[r2SCAN meta-GGA] Y₂Sr₃Si₃O₁₂ (space group Ia3̄d): theoretical minimum direct band gap = 4.02 eV
[r2SCAN+D3] Br (space group Cmce): theoretical minimum direct band gap = 1.67 eV
[HSE06 hybrid DFT] ordered Rb₀.₅Li₀.₅NO₃ (space group P1): theoretical minimum direct band gap = 5.15 eV
[r2SCAN+U] NiLi₂F₅ (space group Cm): theoretical minimum direct band gap = 1.84 eV
[HSE06 hybrid DFT] AlTeI (space group P2₁/m): theoretical minimum direct band gap = 2.32 eV
[HSE06 hybrid DFT] AuBa₂N (space group P6₃/mmc): theoretical minimum direct band gap = 1.25 eV
[r2SCAN meta-GGA] CuRb₄O₄ (space group P1̄): theoretical minimum direct band gap = 1.00 eV
[HSE06 hybrid DFT] PbPt2I6 (space group C2/m): theoretical minimum direct band gap = 2.08 eV
[r2SCAN+U] Co₃NiMgO₈ (space group R3m): theoretical minimum direct band gap = 1.21 eV
[HSEsol] RbCdP (space group P63/mmc): theoretical minimum direct band gap = 0.93 eV, mass per unit volume = 4.34 g/cm³, energy above the lowest-energy combination of other phases = 16 meV per atom
[HSEsol] Cs2PdBr5 (space group P4/mmm): theoretical minimum direct band gap = 1.47 eV, mass per unit volume = 4.35 g/cm³, energy above the lowest-energy combination of other phases = 6 meV per atom
[r2SCANh] tetragonal Pb₂CsBr₅ (space group I4/mcm): theoretical minimum direct band gap = 4.28 eV, mass per unit volume = 5.57 g/cm³
[r2SCAN meta-GGA] NaGe₂N₃ (space group Cc): theoretical minimum direct band gap = 2.08 eV
[HSE06 hybrid DFT] SnHg₂F₆ (space group R3̄): theoretical minimum direct band gap = 4.38 eV, mass per unit volume = 6.08 g/cm³, energy above the lowest-energy combination of other phases = -13 meV per atom
[HSE06 hybrid DFT] Ca₃B₂N₄ (space group C2/m): theoretical minimum direct band gap = 3.72 eV
[HSE06 hybrid DFT] RbTlBr3 (space group P21/c): theoretical minimum direct band gap = 2.39 eV
[HSE06 hybrid DFT] 2H-MoTe2 (space group P63/mmc): theoretical minimum direct band gap = 1.49 eV; vs experimental value: smallest direct gap = 1.06 eV (roughly, as the A exciton's energy, at an unstated temperature, by spectroscopic ellipsometry, on exfoliated multilayer flakes)
[HSE06 hybrid DFT] NiNaCsP₂ (space group Cmcm): theoretical minimum direct band gap = 1.95 eV
[r2SCAN+U] Mn₂LiO₄ (space group P2/m): theoretical minimum direct band gap = 1.52 eV; vs experimental value: Mn2LiO4 (Fd-3m): band gap = 1.2 eV
[HSE06 hybrid DFT] PrSF (space group P4/nmm) (remark: 4f levels left out): theoretical minimum direct band gap = 2.08 eV; vs experimental value: optical gap = 2.6 eV (tetragonal, PbFCl type, diffuse reflectance)
[HSE06 hybrid DFT] BeLu₂Se₄ (space group Fd3̄m): theoretical minimum direct band gap = 1.02 eV
[HSE06 hybrid DFT] SrHCl (space group P4/nmm): theoretical minimum direct band gap = 5.11 eV, mass per unit volume = 3.49 g/cm³, energy above the lowest-energy combination of other phases = -37 meV per atom; vs experimental value: density = 3.48 g/cm³ (PbClF type, 298 K)
[r2SCAN meta-GGA] Ru₃Mn₂Bi₂O₁₃ (space group Cm): theoretical minimum direct band gap = 0.33 eV
[r2SCAN+D4] CH₉P₂O₂N (space group P1): theoretical minimum direct band gap = 4.79 eV